Calculated properties

1. CoTi4Te8 (space group C2/m, #12): r2SCAN+rVV10 V/N 25 Å³/atom
2. YbCmO4 (space group R-3m, #166): r2SCAN meta-GGA V/N 13 Å³/atom
3. CsPbPuI6 (space group P312, #149): r2SCAN+rVV10 V/N 51 Å³/atom
4. Ta4Pt5Zn (space group P4/mmm, #123): r2SCAN meta-GGA V/N 16 Å³/atom
5. CaInGa2 (space group P4/mmm, #123): r2SCAN meta-GGA V/N 22 Å³/atom
6. VCoNiIr (space group Pmmm, #47): r2SCAN meta-GGA V/N 12 Å³/atom
7. HfPdAl (space group P-62m, #189): r2SCAN meta-GGA V/N 17 Å³/atom
8. Cs2CdSnCl6 (space group Fm-3m, #225): r2SCAN+rVV10 V/N 31 Å³/atom
9. KLi2ScI6 (space group R3, #146): r2SCAN+rVV10 V/N 35 Å³/atom
10. MoMnPt14 (space group P4/mmm, #123): r2SCAN meta-GGA V/N 15 Å³/atom
11. CuAu3 (space group I4/mmm, #139): r2SCAN meta-GGA V/N 16 Å³/atom; vs measured: CuAu3 (Pm-3m): volume = 17.07 Å³/atom (diffraction)
12. Ba3In2Sn4 (space group C2/m): r2SCAN meta-GGA V/N 35 Å³/atom
13. C14H17N3 (space group P-1): r2SCAN+rVV10 V/N 9 Å³/atom
14. LaCrAl5 (space group P4/mmm, #123): r2SCAN meta-GGA V/N 20 Å³/atom
15. CaLa2Ni2 (space group Cmmm): r2SCAN meta-GGA V/N 27 Å³/atom
16. Cs3TlNp2Se6 (space group C2/m, #12): r2SCAN+rVV10 V/N 34 Å³/atom
17. YbCu2Mo3O12 (space group P2_1/m, #11): r2SCAN+U V/N 13 Å³/atom; vs measured: volume = 13.51 Å³/atom (diffraction)
18. RbPd2Cl8 (space group C2/m): r2SCAN+rVV10 V/N 24 Å³/atom
19. ScTi (space group Pmmn): r2SCAN meta-GGA V/N 21 Å³/atom
20. orthorhombic Al2W3O12: r2SCAN meta-GGA V/N 15 Å³/atom
21. Cs2LiInSb2 (space group Ibam, #72): r2SCAN+rVV10 V/N 36 Å³/atom
22. PdSbO4 (space group P2/c, #13): r2SCAN meta-GGA V/N 12 Å³/atom
23. Ba3LaTe4 (space group Cmmm): r2SCAN+rVV10 V/N 40 Å³/atom
24. Ag3In2Sn2 (space group C2/m, #12): r2SCAN meta-GGA V/N 23 Å³/atom